Simulation summary

We ran r²SCAN on SiSn (space group R3m, #160) and found that its cell volume per atom is 27.1 Å³/atom. We ran PBE on ZrGe3O8 (space group C222, #21) and found that its cell volume per atom is 12.1 Å³/atom. When gallium (Ga) (space group Fm-3m, #225) is calculated with PET-MAD-S 1.6 (machine-learned potential), the cell volume per atom is 17.8 Å³/atom. Experiment gives Ga (Cmcm) a volume of 18.68 Å³/atom (257 K, diffraction). We ran vdW-DF-cx on ZrLiPb2 (space group P4/nmm) and found that its cell volume per atom is 22.6 Å³/atom. We ran PBEsol on LaRu3Si2 (space group P6/mmm, #191) and found that its cell volume per atom is 16.3 Å³/atom. As measured, LaRu3Si2 (P63/m) has a volume of 16.55 Å³/atom (diffraction). We ran r²SCAN on TaV2CN2 (space group Amm2, #38) ((001) plane strained biaxially by -2.4%) and found that its cell volume per atom is 9.2 Å³/atom. We ran SevenNet-0 (machine-learned potential) on GeSi2 (space group P-3m1, #164) ((0001) plane strained biaxially by +1%) and found that its cell volume per atom is 21.6 Å³/atom. When AuInTe2 (space group P-6m2, #187) (pressure: 0.5 GPa) is calculated with LDA, the cell volume per atom is 32.3 Å³/atom. We ran PBE on Ga2Al3As5 (space group I-4m2, #119) ((001) plane strained biaxially by +1.6%) and found that its cell volume per atom is 24.0 Å³/atom. When Ba2NdSbO6 (space group R-3) (-3.6% uniaxial strain along [0001]) is calculated with PBEsol (remark: doubtful: the cell may not be fully relaxed), the cell volume per atom is 15.3 Å³/atom. Experimentally, unstrained Ba2NdSbO6 (Fm-3m) has a volume of 15.59 Å³/atom (diffraction). We ran PBE on SrSnO2 (space group R3m, #160) and found that its cell volume per atom is 19.4 Å³/atom. We ran LDA on PbCdTe2 (space group P-6m2, #187) and found that its cell volume per atom is 37.7 Å³/atom.